DFT results

Crystal & Space group & System & Theory & Remark & Result & observed \\
\hline
Sr2GdMoO6 & P21/c & (010) surface & DFT-r2SCAN & - & surface energy 1.03 J/m² & - \\
tetragonal ordered Cd$_{0.75}$Zn$_{0.25}$Te & I-42m, No. 121 & - & DFT-HSE06 & - & calculated band gap 1.71 eV & - \\
GdBiSe3 & R3m & - & DFT-HSE06 & - & calculated band gap 1.53 eV & - \\
rhombohedral AsF$_6$Li & R-3, No. 148 & - & DD-r2SCANH with spin-orbit coupling & - & excess of the least direct gap over the band gap by DD-r2SCANH 0.05 eV & - \\
triclinic AuO$_{48}$Si$_{15}$Zn$_{16}$ & P1, No. 1 & - & DFT-r2SCAN & the magnetic order is undecided & largest atomic moment 0.33 μB; magnetisation 0.01 T; lead of parallel spins over the best other order 0.0 meV per magnetic atom & - \\
trigonal Ba$_3$O$_9$TiWZn & P3m1, No. 156 & (11-20)-oriented surface, against: InP & band alignment (HSE06, as a correction to r2SCAN) & about 1.4 eV more on a face of like energy & barrier for electrons from InP by HSE06 1.60 eV & - \\
orthorhombic ordered Sr$_{0.5}$Ca$_{0.5}$RuO$_3$ & Pmc2$_1$, No. 26 & point defect V$_{O}^{0}$ & DFT-r2SCAN & - & change of the net moment by a vacancy 0.00 μB & - \\
K4BaI6 & Cmcm & - & r2SCAN+rVV10 & - & formation energy -1.78 eV per atom & - \\
clinopyroxene-type LiO$_3$V & - & - & r2SCAN+rVV10 & - & net magnetic moment 0.00 μB per atom & - \\
rhombohedral Co$_3$SiY$_2$ & R-3m, No. 166 & (01-12)-oriented surface & DFT-r2SCAN & - & work function 3.15 eV & - \\
tetragonal Ni$_5$Pt$_4$ & I4/mmm, No. 139 & (301)-oriented surface & DFT-r2SCAN & - & adsorption energy of H by r2SCAN -0.554 eV; adsorption energy of CO by r2SCAN -1.90 eV; adsorption energy of H less that of CO by r2SCAN 1.35 eV & - \\
orthorhombic BiNbO$_6$Ti & Pna2$_1$, No. 33 & - & r2SCAN+U & - & volume 12.3 Å³ per atom & - \\
hexagonal DyPdTl & P-62m, No. 189 & compare: elements & DFT-PBEsol & 4f levels left out & volume in PBEsol 21.38 Å³ per atom; formation energy in PBEsol -0.707 eV per atom & volume 21.39 Å³/atom (diffraction) \\
monoclinic ordered Mg$_{0.8}$Zn$_{0.2}$O & C2/m, No. 12 & - & DFT-r2SCAN & - & calculated least direct gap 4.79 eV & - \\
corundum-type Mg$_4$O$_9$Ta$_2$ & - & point defect Cu$_{i}$ & the study of a defect (r2SCAN, against HSE06's band edges, with one trapped carrier's self-interaction removed) & - & defect's formation energy in mid-gap, under the growth that favours it 2.42 eV; interstitial's formation energy in mid-gap, from its element 2.42 eV & - \\
monoclinic ordered PbZr$_{0.6}$Ti$_{0.4}$O$_3$ & Cm, No. 8 & - & the study of doping limits (r2SCAN, against HSE06's band edges) & - & p-type doping limit above the valence-band top 0.96 eV & - \\